PBEsol predicts that Si2Al3 (space group R-3m) has a computed band gap of 0.00 eV.
PBEsol predicts that monoclinic Ag₄Ge₂Te₅S (space group Cm) (remark: doubtful: the gap is so narrow that the bands may be crossed or inverted) has a computed band gap of 0.10 eV.
r²SCAN+D3(BJ)-ATM predicts that KCd2InTe2Se2 (space group Fmm2) has a computed band gap of 1.15 eV.
PBEsol predicts that monoclinic Cd₂Si₂PSbAs₂ (space group C2) has a computed band gap of 0.54 eV.
TASK predicts that orthorhombic Ga₂O₃ (gallia) (space group Pnma) (remark: doubtful: the cells may differ in a second way, such as a distortion that only some of them made, so their differences needn't come from the stated change) has a computed band gap of 3.25 eV. In the lab, Ga2O3 (β, monoclinic) shows a band gap of 4.6 eV (direct, approximate).
r²SCAN+SOC predicts that orthorhombic MoWAl (space group Fmm2) (on the lattice of TiWAl) has a computed band gap of 0.00 eV.
GW (G0W0@PBE) gives trigonal CdZn₇S₇Se (space group P3m1) a computed band gap of 1.77 eV.
LAK predicts that trigonal Cd₃HgS₂Te₂ (space group P3m1) has a computed band gap of 0.21 eV.
MGGAC gives triclinic ScSbS₂ (space group P1) (on the lattice of ScBiS2) a computed band gap of 1.40 eV.
HSE06 gives orthorhombic HfZrCo₂Zn (space group Imm2) (+1.5% uniaxial strain along [010]) a computed band gap of 0.00 eV.
r²SCAN predicts that HgSc4As4Se (space group R3m) (+3% uniaxial strain along [11-20]) has a computed band gap of 1.64 eV.
HSE06 gives trigonal HgMg₃Se₃Te (space group P3m1) (+2.4% biaxial strain in the (11-20) plane) a computed band gap of 1.02 eV.
LDA predicts that SrPbS2 (space group P4/mmm) has a computed band gap of 0.74 eV.
r²SCAN+D3(BJ)-ATM gives Ti4S5Te3 (space group P3m1) (-1.2% uniaxial strain along [11-20]) a computed band gap of 0.00 eV.
optB88-vdW predicts that Mg3VO4 (space group P2/c) (-3.6% biaxial strain in the (100) plane) has a computed band gap of 1.66 eV.
HSE06 gives Cd2AlBiO6 (space group R3) (on the lattice of Mg2AlBiO6) a computed band gap of 2.64 eV.
PBEsol+DMFT predicts that cubic BaFeO₃ (space group Pm3̄m) (+2.4% biaxial strain in the (111) plane) has a computed band gap of 0.00 eV.
HSE06 predicts that YZnSi (space group I41md) (on the lattice of LaZnSi) has a computed band gap of 0.00 eV.
SOGGA predicts that hexagonal Ta₄GaC₂As (space group P6̄m2) has a computed band gap of 0.00 eV.
HSE06 predicts that orthorhombic Cu₂In (space group Cmcm) (+1% biaxial strain in the (001) plane) has a computed band gap of 0.00 eV.
PBEsol+DMFT gives orthorhombic WRu (space group Pmma) a computed band gap of 0.00 eV. Experiment gives WRu (phase not stated) a band gap of 0 eV (a metal, no gap).
HSEsol gives LaOBr (space group P4/nmm) a computed band gap of 5.09 eV. In the lab, LaOBr (P4/nmm) shows a band gap of 5.35 eV (powder, diffuse reflectance).
vdW-DF predicts that monoclinic ZnCdSSe (space group Cm) (at 0.5 GPa) has a computed band gap of 1.00 eV. Experimentally, Cd0.5Zn0.5S0.5Se0.5 (wurtzite, P63mc) has a band gap of 2.45 eV (film, 300 K, optical transmission).
BLYP predicts that orthorhombic Pd₃In (space group Pmmn) has a computed band gap of 0.00 eV.